We ran DFT-PBEsol on rhombohedral Sc2InAlN4 (R3m) and found that its formation energy is -1.28 eV per atom.
We ran DFT-r2SCAN on monoclinic RbKAuAs (P2_1/m) and found that its formation energy is -0.62 eV per atom.
When monoclinic Pb3ZnSTe2Se (Pm) is calculated with HSE03, the theoretical band gap is 1.07 eV.
When hexagonal LiBeP (P-6m2) is calculated with DFT-r2SCAN, the density of states within about 0.2 eV of the Fermi level is 0.051 states/eV per atom.
We ran DFT-HSE06 on orthorhombic In2SeMoO8 (Cmmm) and found that its volume is 11.9 Å³ per atom.
We ran r²SCAN+D4 on zinc-blende SrO (F-43m) and found that its highest zone-centre vibration of the computed cell is 426.3 cm⁻¹.
When tetragonal ZrTiAg (I4mm) (-1% uniaxial strain along [100]) is calculated with PET-OMat-S (machine-learned potential), the lowest optical phonon at the zone centre (negative if imaginary) is 114.0 cm⁻¹.
We ran DFT-PBEsol on monoclinic BiSbTe3 (P2_1/m) (remark: without LO-TO splitting) and found that its highest zone-center phonon frequency is 164 cm⁻¹. When BiSbTe3 (alloy, R-3m) is measured, the highest zone-centre phonon is 155.5 cm⁻¹ (Raman).
When tetragonal W3Mo3Pt2 (P-4m2) is calculated with EAM (force field), the lowest optical phonon at the zone centre (negative if imaginary) is 63.63 cm⁻¹.
When chalcopyrite GaAlP2 is calculated with MS2, the formation energy is -0.59 eV per atom.
When Cs2NiF5 (P4/mmm) is calculated with DFT-HSE06, the theoretical band gap is 3.75 eV.
We ran DFT-PBEsol on L12 TiPd3 (+1.5% uniaxial strain along [111]) and found that its lowest optical phonon at the zone centre (negative if imaginary) is 135.8 cm⁻¹.